Computed values

(111) ZrCuZn5 surface (P4/mmm) | r2SCAN meta-GGA | work function 4.0 eV
TlI-type SnS | r2SCAN+rVV10 | density 5.25 g/cm³ | energy above competing phases 23 meV/atom | cohesive energy 3.77 eV/atom [observed: SnS (Pnma): cohesive energy 682 kJ/mol (heats of formation); SnS (herzenbergite, Pnma): density 5.22 g/cm³]
Pd6Ag5Sn (P2/m) | r2SCAN meta-GGA | density 11.02 g/cm³ | energy above competing phases 19 meV/atom | cohesive energy 3.71 eV/atom | states at Fermi level 0.22 per eV per atom
Zn2SnO4 (P4122), (110) surface | r2SCAN meta-GGA | surface energy 1.2 J/m²
CoIn2 (Fddd) | r2SCAN+rVV10 | volume 18 Å³ per atom [observed: volume 18.46 Å³/atom (diffraction)]
La6GaSi2 (Immm) | r2SCAN+rVV10 | shear modulus 23 GPa | Young's modulus 58 GPa
NaBiTe2 (R-3m) | r2SCAN meta-GGA | energy of the cheapest swap of two unlike atoms 0.77 eV
Cu2HfSe3 (C2/m) | r2SCAN+rVV10 | volume 20 Å³ per atom